* La₄N₂Te₃ (C2/m, No. 12): HSE06 computed band gap 1.43 eV
* ordered Cs₀.₅Na₀.₅Pd₂Ge₂ (Pmc2₁, No. 26): r2SCAN volume per atom 22.7 Å³ per atom
* Pd/Rh(100) (T = 418 K, F = 0.02 ML/s): PBE barriers and bonds in kinetic Monte Carlo common logarithm of the number of islands per square centimeter 12.26, uncovered fraction of the seed surface after depositing 1 ML 13.7 %
* Pt₂Ba₃ (P-3m1, No. 164): r2SCAN+rVV10 computed band gap 0.00 eV
* Ag₂SrS₂ (I4₁/amd, No. 141): r2SCAN+rVV10 calculated density 5.24 g/cc, decomposition energy (negative if stable) 15 meV/atom, atomization energy per atom 3.93 eV per atom
* MgAg₂F₄ (I4/mmm, No. 139), gap: HSE06, wavelength: 589, thickness: 500: PBE with spin-orbit coupling, by independent particles and with the shift to HSE06's gap, at 589 nm refractive index at 589 nm including spin-orbit coupling (for photon energies below the direct gap) 1.69, refractive-index anisotropy Δn at 589 nm (when below the direct energy gap, including spin-orbit effects) 0.030
* Al3As2P (Cmc21): r2SCAN calculated density 3.28 g/cc, decomposition energy (negative if stable) 8 meV/atom, atomization energy per atom 3.97 eV per atom
* As in the Si(001) surface at a strain of −4% and H chemical potential Δμ = −0.22 eV: r2SCAN E_surf 0.510 J/m^2, clearing threshold in Δμ -1.02 eV, average of the surface stress 1.07 N/m, distance in chemical potential to a phase boundary 0.12 eV, ΔE_seg -0.903 eV
* ScBiBa₂O₆ (Fm-3m, No. 225): HSE06 computed band gap 3.45 eV
* Be₄AuRh₅ (P4/mmm, No. 123): r2SCAN calculated density 10.71 g/cc, decomposition energy (negative if stable) 49 meV/atom, atomization energy per atom 5.02 eV per atom, electronic DOS g(E_F) 0.82 per eV per atom
* BiPbPdAc (P4/nmm, No. 129): PBE ΔE_f -0.60 eV per atom
* Pb₃Ba (Pm-3m, No. 221): r2SCAN+rVV10 calculated density 9.70 g/cc, decomposition energy (negative if stable) 23 meV/atom, atomization energy per atom 3.36 eV per atom, electronic DOS g(E_F) 0.20 per eV per atom [lab value: Pb3Ba (Mg3In type, R-3m): density = 9.62 g/cm³ (single crystal, X-ray density, single-crystal X-ray diffraction)]
* zinc-doped GaSe with a dopant concentration of 10^17.7 cm⁻³, grown at 900 °C and anion share 1: VASP (PBEsol with hybrid band edges) common logarithm of the number of holes per cubic centimeter 15.50, log10 of the compensating charge concentration in cm⁻³ 17.13, log₁₀ of the solute saturation concentration in cm⁻³ 18.09, supersaturation Δμ -0.161 eV
* lanthanum sulfide bromide (P2₁/c, No. 14): r2SCAN calculated density 4.61 g/cc, decomposition energy (negative if stable) -15 meV/atom, atomization energy per atom 5.19 eV per atom [lab value: LaSBr (CeSI type, orthorhombic, Pbca): density = 4.72 g/cm³ (X-ray density)]
* Au₃Th₂BaSi₃(0001) (P-6m2, No. 187): PBE surface energy per unit area 0.77 J/m^2
* SnLi₂S₃ (C2/m, No. 12): HSE06 computed band gap 2.33 eV [lab value: SnLi2S3 (C2/c): band gap = 2.38 eV]